Simulation summary

1. PtS2 (space group P-3m1, no. 164), two-dimensional crystal, layer number N = 1: rVV10 calculated Eg^dir 1.923 eV
2. ordered Hf0.5Zr0.5O2(010) slab (space group P2_1/m, no. 11), t_film = 7.1 Å: HSE06@PBE calculated Eg^dir 5.639 eV
3. SnPbO2 (space group P4mm, no. 99): DFT (r2SCAN) calculated Eg^dir 2.186 eV
4. zinc-blende InP (space group F-43m), (110) surface, 8.4 Å film: PBE0@PBE calculated Eg^dir 2.449 eV [expt.: bulk InP (cubic (-43m), F-43m): band gap 1.35 eV]
5. Cd2PI (space group P3m1), (11-20) surface, 6.5 Å film: HSE06@PBE calculated Eg^dir 2.284 eV
6. B2NP (space group P3m1), (11-20) surface, 8.6 Å film: DFT (PBE) calculated Eg^dir 0.937 eV
7. orthorhombic ZnSiN2 (space group Pna21): HSE06@PBE calculated Eg^dir 5.214 eV
8. ordered SnS0.5Se1.5 (space group Pm, no. 6), two-dimensional crystal, 2-layer slab: GLLB-SC calculated Eg^dir 1.551 eV
9. SnSO4 (space group Pnma, no. 62): r2SCAN+rVV10 calculated Eg^dir 4.437 eV
10. InGaBP3 (space group P3m1), (11-20) surface, 5.6 Å film: HSEsol calculated Eg^dir 0.749 eV
11. BiSbSeTe2 (space group R3m): HSE06@PBE (remark: doubtful: the gap is so narrow that the bands may be crossed or inverted) calculated Eg^dir 0.044 eV
12. GaS (space group R-3m), sheet, 3 layers: PBE0+D3(BJ)-ATM calculated Eg^dir 3.503 eV [expt.: GaS (3-layer polytype, R-3m): band gap 2.55 eV (film, room-temperature photoluminescence)]
13. 4H-SiC(10-10) slab, 10.7 Å thick hydrogen-passivated film: HSE06@PBE calculated Eg^dir 3.573 eV [expt.: bulk SiC (cubic, F-43m): smallest direct gap 6.0 eV (300 K)]
14. AlIn2As3(11-20) slab (space group P3m1, no. 156), t_film = 8.5 Å: hybrid DFT (HSE06) calculated Eg^dir 1.721 eV
15. CdHgSeTe (space group P3m1), (11-20) surface, 9.1 Å film: DFT (r2SCAN) calculated Eg^dir 1.430 eV
16. AlGa2N3 (space group Imm2), (100) surface, 6.3 Å film: PBE+D3(BJ) calculated Eg^dir 2.047 eV [expt.: AlGa2N3 (alloy, P63mc): band gap 4.09 eV (film, photoluminescence peak)]